Task: estimate the PBEsol result for ordered AlP0.5Sb0.5 [No. 160].
Answer: cell volume per atom 24.6 Å^3/atom

Q: What does HSE06 give for Ga4TeSe2S [P3m1] (-1.5% biaxial strain in the (0001) plane)?
A: The theoretical E_gap is 1.27 eV.

Q: What does PET-OMAD-S (machine-learned potential) give for chalcopyrite MgSiAs2 [No. 122]?
A: The C44 is 37.75 GPa, the Hill-averaged Poisson ratio is 0.327, the longitudinal wave velocity of the polycrystalline aggregate is 5.030 km/s, the transverse acoustic velocity vT in polycrystalline form is 2.548 km/s and the ΘD (elastic) is 297.4 K.

Q: What does PET-MAD-S 1.6 (machine-learned potential) give for Sn3N4 [I-43d]?
A: The modulus of rigidity (Hill average) is 44.74 GPa, the polycrystalline Young's modulus (Hill) is 116.6 GPa, the C11 is 124.5 GPa, the C12 is 85.40 GPa and the C44 is 77.03 GPa.
In experiments on Sn3N4 (γ, spinel, Fd-3m), the shear modulus is 64 GPa (nanoindentation).

Task: estimate the TPSS result for Al3B3N4As2 [No. 156] (remark: doubtful: it includes the strain energy of another functional's geometry).
Answer: E_form -0.09 eV atom⁻¹

Task: estimate the AM05 result for TiCrC2 [R-3m] (-1.5% biaxial strain in the (11-20) plane).
Answer: theoretical E_gap 0.00 eV

Q: What does PET-OMat-S (machine-learned potential) give for CuFe7C2 [No. 123]?
A: The compression modulus is 195 GPa.

Q: What does PBEsol give for BaHgPb [No. 12] (+4.5% isotropic strain within the (001) plane)?
A: The strain-induced change in total energy is 25.81 meV per atom and the ⟨σ∥⟩ (tension positive) is 2.721 GPa.

Task: estimate the PBE result for LiGaF4 [No. 215].
Answer: cell volume per atom 13.1 Å^3/atom

Task: estimate the PBEsol result for MnP-type CrP [Pnma] (+1.5% biaxial strain in the (001) plane).
Answer: DOS within ~0.2 eV of EF 0.821 states/eV per atom, strain-induced change in total energy 6.255 meV per atom and ⟨σ∥⟩ (tension positive) 5.740 GPa

Q: What does PBE give for ordered GaSe0.75S0.25 [No. 156] (remark: doubtful: it includes the strain energy of another functional's geometry)?
A: The E_form is -0.59 eV atom⁻¹.

Q: What does GW (G0W0@PBE) give for TiO2 [P3221]?
A: The theoretical E_gap is 5.61 eV.
When TiO2 (phase not stated) is measured, the band gap is 3.03 eV (0 K, direct).

Task: estimate the PBE result for Li2Fe3TeO8 [No. 186] (pressure: 4.5 GPa) (remark: doubtful).
Answer: DOS within ~0.4 eV of EF 0.592 states/eV per atom and maximum site-projected spin moment 3.390 μB

Q: What does PBEsol give for LaIrP [I41md] (-0.75% biaxial strain in the (110) plane) (remark: without LO-TO splitting)?
A: The top zone-centre optical mode is 351 cm-1.

Task: estimate the PET-MAD-S 1.6 (machine-learned potential) result for ordered AlP0.25As0.75 [No. 160] (-3% isotropic strain within the (0001) plane).
Answer: cell volume per atom 21.3 Å^3/atom

Task: estimate the r2SCAN result for WAl2 [No. 65].
Answer: DOS within ~0.2 eV of EF 0.547 states/eV per atom

Q: What does PET-OMAD-S (machine-learned potential) give for ordered Al0.5In0.5N [No. 166]?
A: The E_form is -0.49 eV atom⁻¹.

Q: What does r2SCAN give for ordered Sn0.25Ge0.75O2 [No. 3] (+1% [001] uniaxial strain)?
A: The theoretical smallest direct gap is 2.287 eV.

Q: What does MS2 give for AgCu3Ni2Sn2 [R3m]?
A: The DOS within ~0.2 eV of EF is 0.380 states/eV per atom.

Q: What does PBEsol give for chalcopyrite-type ZnGeP2 (+0.5% [001] uniaxial strain)?
A: The unit-cell parameter a is 5.417 Å, the c-axis lattice parameter is 10.76 Å, the density ρ is 4.205 g/cm³, the average nearest-neighbor distance ⟨dNN⟩ is 2.337 Å, the distance from germanium to the closest atom in its first coordination shell is 2.334 Å and the maximum first-shell bond length around germanium is 2.334 Å.
When unstrained ZnGeP2 (I-42d) is measured, a = 5.465 Å. When unstrained ZnGeP2 (chalcopyrite, I-42d) is measured, the density is 4.17 g/cm³.

Task: estimate the PBE result for CsTiBr3 [P63/mmc] (+3% uniaxial strain along [1-100]).
Answer: DOS within ~0.2 eV of EF 0.717 states/eV per atom, spin polarization around the Fermi energy 82.50 %, maximum site-projected spin moment 1.151 μB, strain-induced change in total energy 1.064 meV per atom and uniaxial normal stress (compression negative) 0.434 GPa

Task: estimate the PBE result for LaCuOSe [No. 129] (+1% isotropic strain within the (001) plane).
Answer: static dielectric constant κ 24.7

Q: What does LDA give for ferroelectric orthorhombic ZrO2 (-1% isotropic strain within the (001) plane)?
A: The strain-induced change in total energy is 3.407 meV per atom and the ⟨σ∥⟩ (tension positive) is -4.949 GPa.

Q: What does revPBE give for alpha-WSi2 (-0.5% isotropic strain within the (100) plane)?
A: The cell volume per atom is 13.7 Å^3/atom.
Experimentally, unstrained WSi2 (I4/mmm) has a volume of 13.48 Å³/atom (diffraction).

Q: What does r2SCAN give for In5GaAs6 [No. 115]?
A: The lowest optical-branch frequency at the BZ center (negative for an imaginary mode) is 40.52 cm-1.

Q: What does MACE-MPA-0 (machine-learned potential) give for GeNbO4 [No. 166]?
A: The lowest optical-branch frequency at the BZ center (negative for an imaginary mode) is -210.9 cm-1.

Q: What does PBEsol give for MgCdZn2O4 [No. 156] (-2% [1-100] uniaxial strain)?
A: The avg. transverse strain εT is 0.709 %.

Q: What does PBE give for HfZrMo4N6 [No. 146] (-1.6% isotropic strain within the (0001) plane)?
A: The unit-cell parameter a is 4.995 Å, the c-axis lattice parameter is 17.47 Å, the density ρ is 9.733 g/cm³, the average nearest-neighbor distance ⟨dNN⟩ is 2.196 Å, the distance from molybdenum to the closest atom in its first coordination shell is 2.182 Å and the maximum first-shell bond length around molybdenum is 2.224 Å.

Q: What does PBEsol give for NbVW2 [No. 12]?
A: The energy difference ΔE with respect to the P2/m arrangement having 50% dissimilar-atom pairs is -2.495 meV per atom.

Task: estimate the MACE-MPA-0 (machine-learned potential) result for CdFeTe2 [No. 115] (+2% isotropic strain within the (001) plane).
Answer: cell volume per atom 32.8 Å^3/atom

Q: What does LDA give for GeSb2Se4 [No. 160] (remark: doubtful: it includes the strain energy of another functional's geometry)?
A: The E_form is -0.19 eV atom⁻¹.

Q: What does LDA give for Ag2GeS3 [Cc]?
A: The E_form is -0.29 eV atom⁻¹.
As measured, Ag2GeS3 (Cmc21) has a formation enthalpy of -198 kJ/mol, or -0.342 eV/atom (298 K, EMF).